[vdW-DF3-opt1] HgSrAsI [R3̄m]: mean atomic volume = 32.2 Å³ per atom
[rVV10] GaSe₂ [P1̄]: mean atomic volume = 26.4 Å³ per atom
[DFT-LDA] SnGe8C [R3m]: mean atomic volume = 21.5 Å³ per atom
[GGA-PBEsol] MgGeP₂ (magnesium germanium diphosphide) [I4̄2d]: mean atomic volume = 21.9 Å³ per atom
[OFR2] Al₃Ru₂Ca [P4/mmm]: mean atomic volume = 16.2 Å³ per atom
[r2SCAN+SOC] Al₃PtLa₂ [R3̄m], at 1 GPa: mean atomic volume = 20.9 Å³ per atom
[r²SCAN] ZrCdN₂ [R3̄m]: mean atomic volume = 12.9 Å³ per atom
[GGA-PBEsol] ordered In₀.₅Al₀.₅P [P4̄m2], (100) plane strained biaxially by +1.5%: mean atomic volume = 23.2 Å³ per atom
[r2SCAN+D3(BJ)] CuPdSr₂ [R3m]: mean atomic volume = 31.4 Å³ per atom
[r²SCAN] Sc5AgS8 [F-43m]: mean atomic volume = 22.1 Å³ per atom
[DFT-LDA] SnPb₄Se₂Te₃ [R3m]: mean atomic volume = 29.7 Å³ per atom
[HSE] ordered PbSe₀.₅Te₀.₅ [R3̄m]: mean atomic volume = 31.9 Å³ per atom
[r²SCAN] PdIrHfSc [F4̄3m]: mean atomic volume = 17.5 Å³ per atom
[GGA-PBEsol] Ga3YN4 [R3m]: mean atomic volume = 12.9 Å³ per atom
[GGA-PBEsol] Li₂BeSiTe₄ [I4̄]: mean atomic volume = 26.8 Å³ per atom
[DFT-LDA] GaRuMg [Pmmm]: mean atomic volume = 17.4 Å³ per atom
[MS2] GaFe₂Ta [Fm3̄m]: mean atomic volume = 12.4 Å³ per atom
[DFT-LDA] Y3PdHg2 [P-3m1]: mean atomic volume = 22.6 Å³ per atom
[MACE-MPA-0 (machine-learned potential)] NaSr2InI6 [R3]: mean atomic volume = 46.6 Å³ per atom
[HSE] delta′-NbN [P63/mmc], +0.8% uniaxial strain along [0001]: mean atomic volume = 10.5 Å³ per atom; vs measured: unstrained NbN (P63/mmc): volume = 10.55 Å³/atom (diffraction)
[PET-OMat-S (machine-learned potential)] Ni₂InCa₂ [Immm]: mean atomic volume = 21.1 Å³ per atom
[MACE-MPA-0+D3(BJ) (machine-learned potential)] Sc₂S₃ (discandium trisulfide) [C2/m]: mean atomic volume = 20.5 Å³ per atom
[GGA-PBEsol] Au₃In₂Sb₅ [R3m] (remark: doubtful): mean atomic volume = 30.7 Å³ per atom
[PET-OMAD-S (machine-learned potential)] IrNb [P4/mmm], (110) plane strained biaxially by +1.6%: mean atomic volume = 15.7 Å³ per atom; vs measured: unstrained IrNb (P4/mmm): volume = 15.65 Å³/atom (diffraction)